{"compound": "Nb2WAl", "space_group": "#123", "method": "LDA (VWN)", "DOS near EF (about ±0.4 eV) [states/eV per atom]": 0.767}
{"compound": "Zr2NbAu", "space_group": "#123", "method": "DFT-HSE06", "DOS near EF (about ±0.2 eV) [states/eV per atom]": 0.826}
{"compound": "ZrNbZn", "space_group": "#107", "method": "DFT-HSE06", "average volume per atom [Å³/atom]": 18}
{"compound": "NiAs-type NbS", "system": "+1% uniaxial deformation along [1-100]", "method": "r2SCAN+SOC", "DOS near EF (about ±0.2 eV) [states/eV per atom]": 0.646, "average vF [10⁵ m/s]": 5.342, "E(ε) − E(0) [meV/atom]": 0.720, "uniaxial normal stress (compression negative) [GPa]": 1.692}
{"compound": "Y2Fe2BC", "space_group": "#74", "method": "PET-OMat-S (machine-learned potential)", "ΔHf [eV/atom]": -0.3}
{"compound": "Ta4W", "space_group": "#166", "method": "rev-vdW-DF2", "lowest Γ-point phonon frequency excluding acoustic modes (imaginary reported as negative) [cm⁻¹]": 127.7}
{"compound": "MgIn2SiO6", "space_group": "R-3", "method": "MACE-MPA-0 (machine-learned potential)", "average volume per atom [Å³/atom]": 11}
{"compound": "Ba5P4", "space_group": "Cmce", "system": "+1.5% biaxial strain in the (001) plane", "method": "vdW-DF2", "calculated minimum direct band gap [eV]": 1.093}
{"compound": "KLaSrF6", "space_group": "#143", "method": "EV93", "remark": "doubtful", "hole effective mass mh* harmonically averaged over directions [m₀]": 2.360}
{"compound": "LaLuS2", "space_group": "R3m", "method": "AM05", "remark": "doubtful", "average vF [10⁵ m/s]": 4.060}
{"compound": "Ag3AsS4", "space_group": "#31", "method": "r2SCAN+D4", "average volume per atom [Å³/atom]": 22, "measured": "volume = 22.33 Å³/atom (diffraction)"}
{"compound": "CaOsRuO6", "space_group": "#149", "method": "DFT-HSE06", "remark": "doubtful", "calculated minimum direct band gap [eV]": 1.604, "maximum site-projected spin moment [Bohr magnetons]": 2.032}